Compound, Space group, System, Functional, Remark, Result, measured
hexagonal Ru2B3, P63/mmc, (11-20)-plane biaxial strain: +1%, DFT-r2SCAN, -, "density of states within about 0.2 eV of the Fermi level 0.198 states/eV per atom; energy relative to the unstrained cell 3.969 meV/atom; mean in-plane stress, positive in tension 6.853 GPa", -
Pt3AgZn2, P4/mmm, -, GAM, -, density of states within about 0.2 eV of the Fermi level 0.287 states/eV per atom, -
trigonal CsPdO6Br, P312, (11-20)-plane biaxial strain: +2.25%, DFT-HSE06, -, "calculated smallest direct gap 3.180 eV; energy relative to the unstrained cell 4.847 meV/atom; mean in-plane stress, positive in tension 2.301 GPa", -
Pd3Sn, Fm-3m, -, LAK, -, volume 17 Å³/atom, Pd3Sn (Pm-3m): volume = 15.61 Å³/atom (diffraction)
orthorhombic CsAuHgTe2, Cmme, -, DFT-PBEsol, without LO-TO splitting, top optical phonon 197 cm-1, -
Mg2Cd3S5, I-4m2, -, r²SCAN+D4, -, calculated band gap 2.4 eV, -
MoNi2Ga, P4/mmm, -, RPA@r²SCAN, -, energy of formation -0.2 eV/atom, -
willemite-II Si3N4, I-43d, +1.5% biaxial strain in the (001) plane, DFT-PBEsol, -, "energy relative to the unstrained cell 4.718 meV/atom; mean in-plane stress, positive in tension 5.392 GPa", -
Na3P, Pm-3m, -, DFT-PBEsol, -, volume 41 Å³/atom, "Na3P (P63/mmc): volume = 23.32 Å³/atom (165 K, diffraction)"
Hf3Zr2N4, C2/m, -1.2% biaxial strain in the (001) plane, DFT-r2SCAN, -, lattice constant a 10.46 Å; lattice constant b 3.160 Å; lattice constant c 7.963 Å; density 11.12 g/cm³; mean distance to the nearest neighbour 2.216 Å; shortest distance from N to its first shell of neighbours 2.196 Å, -
Sb2Se5, C2/m, on the lattice of As2Se5, DFT (LDA), -, density of states within about 0.2 eV of the Fermi level 0.163 states/eV per atom, -
ZnCoTe2, P-4m2, -, rVV10, -, net moment 0.0 μB/atom, -